compound  space group  system  lab value  functional  remark  result
Ca<sub>2</sub>LaPt<sub>2</sub>PdGe<sub>3</sub>  Amm2, No. 38  -  -  r2SCAN  -  calculated band-gap energy 0.00 eV
Mo<sub>3</sub>Co<sub>3</sub>Cu  R3m, No. 160  -  -  PBEsol+DMFT  -  calculated band-gap energy 0.00 eV
Sc<sub>4</sub>Pd<sub>3</sub>Au  Pm, No. 6  -  -  PBEsol  -  volume per atom 18.4 Å3/atom
Ba<sub>2</sub>HfO<sub>4</sub>  I4/mmm, No. 139  biaxially strained by +0.5% in the (110) plane  -  PBEsol  -  calculated direct band gap 3.574 eV
Ti<sub>5</sub>WV<sub>4</sub>  P4/mmm, No. 123  pressure: 4 GPa  -  MACE-MPA-0 (machine-learned potential)  -  elastic constant C<sub>44</sub> 16.92 GPa; Poisson's ratio (Hill) 0.427; polycrystalline longitudinal elastic wave velocity v<sub>l</sub> 4.726 km/s; polycrystalline shear wave velocity 1.686 km/s; elastic Debye temperature θ<sub>D</sub> 234.5 K
SrMnTeO6  P312  -  -  HSE06  -  formation enthalpy -1.83 eV atom⁻¹
CoMn<sub>2</sub>TiO<sub>6</sub>  R3, No. 146  -  -  HSE06  -  maximum site-projected spin moment 4.311 μB
Fe2Ru9Cu  P4/mmm  +0.75% biaxial strain in the (001) plane  -  PBEsol  -  volume per atom 12.8 Å3/atom
IrGe<sub>4</sub>  P3<sub>1</sub>21, No. 152  +2% [11-20] uniaxial strain  unstrained IrGe4 (P3121): a = 6.209, c = 7.779 Å (single crystal, 300 K, X-ray diffraction)  r2SCAN  -  length of lattice vector c 7.772 Å; mass density 9.076 g/cm³; mean distance to the closest neighbouring atom 2.552 Å; minimum first-shell distance around Ge 2.529 Å; largest Ge–ligand distance in the first coordination shell 3.146 Å; average lateral strain -0.553 %
Ni<sub>5</sub>GaP  P4/mmm, No. 123  biaxially strained by -1.6% in the (100) plane  -  r2SCAN  -  volume per atom 11.1 Å3/atom
Rb2CuMnCl6  P-3m1  -  -  r2SCAN  -  cell length a 7.018 Å; length of lattice vector c 5.992 Å; mass density 3.262 g/cm³; mean distance to the closest neighbouring atom 2.671 Å
MgMn<sub>3</sub>Te<sub>4</sub>  P-43m, No. 215  -  -  PBEsol  not the ground state  lowest zone-center optical phonon frequency (negative if imaginary) 39.55 1/cm
BaReF<sub>6</sub>  R-3, No. 148  -  -  vdW-DF  -  magnetic moment per atom 0.38 μB/atom
KAlTe2  P42/m  -3% biaxial strain in the (001) plane  -  evGW0@PBEsol  -  calculated band-gap energy 3.46 eV
Zr<sub>3</sub>HfCN<sub>3</sub>  P4/mmm, No. 123  -  -  r2SCAN  -  volume per atom 12.2 Å3/atom
TaWV2S8  P3m1  -  -  HSE06+D3(BJ)  -  magnetic moment per atom 0.23 μB/atom